First-principles data

hexagonal HfSn3S8 (space group P6_3mc, no. 186) was studied in HSE06+D3, where its average volume per atom equals 21.8 A^3/atom.
Zn2Ga4Se5S3 (space group P21) was studied in r2SCAN+rVV10, where its average volume per atom equals 22.4 A^3/atom.
Within r2SCAN meta-GGA, cubic Mg3WO6 (space group Ia-3, no. 206) is found to have an average volume per atom of 10.7 A^3/atom.
AlTa2O6 (space group Cmmm) was studied in r2SCAN meta-GGA, where its average volume per atom equals 10.7 A^3/atom.
monoclinic ordered Hg0.25Zn0.75O (space group C2, no. 5) was studied in r2SCAN+rVV10, where its average volume per atom equals 12.9 A^3/atom.
triclinic GdAg7TiV7O8F32 (space group P1, no. 1) was studied in r2SCAN meta-GGA, where its average volume per atom equals 12.9 A^3/atom.
Within r2SCANh, monoclinic Si16C15N (space group Pm, no. 6) is found to have an average volume per atom of 10.3 A^3/atom.
Within DFT (PBEsol), C49 HfSi2 (space group Cmcm) is found to have an average volume per atom of 15.9 A^3/atom. In the lab, it shows a volume of 16.23 Å³/atom (diffraction).
monoclinic BiSbTe3 (space group P2/m, no. 10) was studied in r2SCAN+rVV10, where its average volume per atom equals 34.0 A^3/atom.
monoclinic rubidium tetrabromozincate (Rb2ZnBr4) (space group P2_1/m, no. 11) was studied in r2SCANh, where its average volume per atom equals 35.9 A^3/atom. As measured, Rb2ZnBr4 (Pna21) has a volume of 35.64 Å³/atom (diffraction).
Within r2SCAN meta-GGA, trigonal Cs2KCu44Ag6 (space group P3, no. 143) is found to have an average volume per atom of 16.8 A^3/atom.
Within r2SCAN meta-GGA, rhombohedral magnesium hafnate (MgHfO3) (space group R-3, no. 148) is found to have an average volume per atom of 11.5 A^3/atom.